* Mn3FeNi4 (P4/mmm, no. 123), +1% biaxial strain parallel to (001): PET-OMat-S (machine-learned potential) strain energy per atom 0.413 meV atom⁻¹, ⟨σ∥⟩ (tension positive) 0.517 GPa
* HgCdTe2 (P-4m2, no. 115): DFT-PBE elastic stiffness coefficient c44 18.41 GPa
* In3GaTe4, 2D sheet, ε_biax = +1.5% in plane: DFT-PBE strain energy per atom 2.466 meV atom⁻¹, mean in-plane 2D stress (positive = tensile) 0.783 N/m
* SrZn2Sb2 (P-3m1, no. 164): DFT-PBEsol unit-cell edge length a 4.470 angstrom, lattice parameter c 7.607 angstrom, density 5.827 g/cm³, mean nearest-neighbor separation 2.804 angstrom, minimum distance from Zn to its nearest neighbors 2.680 angstrom, d_max from Zn to its first coordination shell 2.766 angstrom [experimental value: a = 4.503, c = 7.721 Å (polycrystal)]
* RuAg (R-3m, no. 166): DFT-PBE (remark: doubtful) total magnetic moment per atom 0.44 μB/atom
* In2GaN3 (P-3m1, no. 164), +1.5% biaxial strain parallel to (10-10): PET-OMAD-S (machine-learned potential) cell volume per atom 11.8 A^3/atom
* SnS2, sheet, +4.5% biaxial strain in its plane: DFT-r2SCAN electron effective mass 0.42 mₑ
* Cs2SnPbI6 (P4/m, no. 83): PET-OMAD-S (machine-learned potential) VRH shear modulus G 6.37 GPa, aggregate Young's modulus Y (VRH) 16.92 GPa, elastic stiffness coefficient c11 20.83 GPa, elastic stiffness coefficient c12 15.30 GPa, elastic stiffness coefficient c13 9.37 GPa, elastic stiffness coefficient c33 40.65 GPa